DFT results

Calculations on CuCrNb2 (Fm-3m) with r2SCAN yield a bulk modulus of 199 GPa.
Calculations on ZnHfO3 (R3c) (on the lattice of ZnGeO3) with PBEsol yield a static ε_r of 13.9.
With PBEsol, we obtain for YMg6Sr (P4/mmm) a formation energy from the elements of -0.02 eV atom⁻¹.
With PET-OMat-S (machine-learned potential), we obtain for SrTbZn2Ga2 (P-3m1) a C44 of 22.28 GPa, a Voigt-Reuss-Hill Poisson ratio ν_VRH of 0.211, a v_L (polycrystal) of 3.766 km s⁻¹, a transverse sound velocity v_t of the polycrystalline aggregate of 2.280 km s⁻¹ and a Θ_D (elastic) of 263.9 K.
With WC, we obtain for CuRhTe4 (P2/m) a mean atomic volume of 24.1 Å3/atom.
Calculations on PtSSe (P3m1) (at 4 GPa) with rVV10 yield a density of electronic states g(E) within roughly 0.4 eV on either side of the Fermi level of 0.261 states/eV per atom.
Calculations on ordered InP0.25As0.25Sb0.5 (Pmm2) (under 1.5 GPa) with rev-vdW-DF2 yield a calculated band gap of 0.00 eV.
Experimentally, unstrained SiC (8-layer polytype, P63mc) has a volume of 10.34 Å³/atom (diffraction). Calculations on 8H-SiC (P63mc) (+0.5% biaxial strain in the (0001) plane) with Tersoff (force field) yield a mean atomic volume of 10.2 Å3/atom.
Calculations on SnPtS3Se (Cm) with LDA (remark: doubtful: it includes the strain energy of another functional's geometry) yield a formation energy from the elements of -0.48 eV atom⁻¹.
As measured, AlV3 (Pm-3n) has a = 4.83 Å (X-ray powder diffraction). With PBEsol, we obtain for AlV3 (Pm-3n) a cell length a of 4.752 Å, a crystal density of 5.565 g cm⁻³ and a mean nearest-neighbour distance of 2.446 Å.
Calculations on ordered In0.4Ga0.6N (I-4m2) with SevenNet-l3i5 (machine-learned potential) yield an isotropic shear modulus μ (Hill approximation) of 68.95 GPa, an E_VRH of 179.9 GPa, a C11 of 273.2 GPa, a C12 of 60.67 GPa, a C13 of 126.3 GPa and a C33 of 206.9 GPa.
Calculations on In3GaB2As6 (P3m1) with PBEsol yield a frequency of the lowest Γ-point optical mode (negative values denote imaginary frequencies) of 28.82 cm^-1.
Calculations on ZnHg3SSeTe2 (Cm) with PBEsol yield a formation energy from the elements of -0.25 eV atom⁻¹.
Calculations on Sc4BSe3 (Cmmm) with r²SCAN+D3(BJ) yield a calculated band gap of 0.00 eV.
With r²SCAN+SOC, we obtain for ordered Cd0.5Zn0.5S0.25Te0.75 (Amm2) a formation energy from the elements of -0.59 eV atom⁻¹.
With HSE06, we obtain for Sn2Au2LaBa (C2/m) a calculated band gap of 0.00 eV.